DFT results

Compound, Space group, Case, Method, Remark, Result, measured
ZrMoN2, P-6m2, +1% [1-100] uniaxial strain, LDA, -, cell volume per atom 11 Å³/atom, -
B20 CoSi, P213, -, PET-OMat-S (machine-learned potential), -, cell volume per atom 11 Å³/atom, -
NiCu6Al, R-3m, -, EAM (force field), without LO-TO splitting, top zone-centre optical mode 278 1/cm, -
wurtzite MnSe, -, -, PBE, not the ground state, net magnetization 2.5 μB per atom, -
Pt2SSe3, P2/m, -, PBE+D3(BJ), -, a-axis length 6.447 Å; b lattice parameter 3.720 Å; c lattice constant 9.596 Å; density 9.512 g/cc; mean nearest-neighbour distance 2.466 Å; β (conventional cell) 90.26 degrees, -
YGa5, P6/mmm, -, PBE, -, ΔEf -0.2 eV per atom, -
K6Si2O7, P21/c, +1.5% biaxial strain in the (100) plane, PBE, -, elastic strain energy 1.639 meV per atom; average of the two in-plane principal stresses (tension taken as positive) 1.111 GPa, -
MnCoPt3Ni3, P-4m2, -, PBEsol, doubtful: it includes the strain energy of another functional's geometry, ΔEf -0.1 eV per atom, -
cubic BaZrO3, -, initial structure: R3m, r2SCAN, -, cell volume per atom 15 Å³/atom, volume = 14.73 Å³/atom (diffraction)
ordered Ge0.5Si0.5O2, Cmmm, (001) plane strained biaxially by +0.75%, PBE, -, maximum first-shell O–neighbour separation r_max 1.973 Å; lattice strain perpendicular to the (001) planes -0.416 %, -
IrSb3, Im-3, on the lattice of CoSb3, PBE, -, isotropic Poisson ratio (VRH) 0.303; longitudinal wave velocity of the polycrystalline aggregate 4.964 km s⁻¹; shear sound speed (polycrystalline) 2.640 km s⁻¹; Debye temperature from elastic constants 306.0 K, "unstrained IrSb3 (skutterudite, Im-3): longitudinal speed of sound = 4675 m/s (298 K, ultrasonic), transverse speed of sound = 2717 m/s (298 K, ultrasonic), Debye temperature = 303 K"
Na3TlNi4F12, Amm2, -, r2SCAN, -, net magnetization 0.0 μB per atom, -